Calculated properties

- intermetallic Ti3TaSn2 (P-3m1): rev-vdW-DF2 electronic DOS in a window of about ±0.2 eV centered on the Fermi energy 0.755 states/eV per atom
- Ti6Si2P (P-62m): DFT (LDA) electronic DOS in a window of about ±0.2 eV centered on the Fermi energy 0.413 states/eV per atom
- Sn3Ge4C (P3m1): HISS electronic DOS in a window of about ±0.2 eV centered on the Fermi energy 0.073 states/eV per atom
- Sr2Mn3As2O2 (I-4m2), lattice fixed to that of Ba2Mn3As2O2: SOGGA electronic DOS in a window of about ±0.2 eV centered on the Fermi energy 0.418 states/eV per atom, DOS spin polarization near EF -39.99 %, maximum local spin moment 3.902 Bohr magnetons; vs lab value: unstrained Sr2Mn3As2O2 (I4/mmm): ordered moment 3.5 μB (for Mn, 4 K, neutron powder diffraction)
- intermetallic NiSn (P63/mmc): r2SCAN+SOC electronic DOS in a window of about ±0.2 eV centered on the Fermi energy 0.499 states/eV per atom, average vF 7.327 10⁵ m/s
- PtIn2 (Fm-3m): BLYP electronic DOS in a window of about ±0.2 eV centered on the Fermi energy 0.473 states/eV per atom, average vF 9.107 10⁵ m/s
- Ga2AlBSb4 (P3m1), -1% biaxial strain in the (0001) plane: r2SCAN+SOC electronic DOS in a window of about ±0.2 eV centered on the Fermi energy 0.026 states/eV per atom, elastic strain energy 2.266 meV per atom, mean in-plane stress (negative in compression) -1.412 GPa
- MgNi3S4 (P-43m), +3% shear strain between [001] and [110]: DFT-PBEsol electronic DOS in a window of about ±0.2 eV centered on the Fermi energy 0.817 states/eV per atom, elastic strain energy 1.007 meV per atom, shear stress σs 0.646 GPa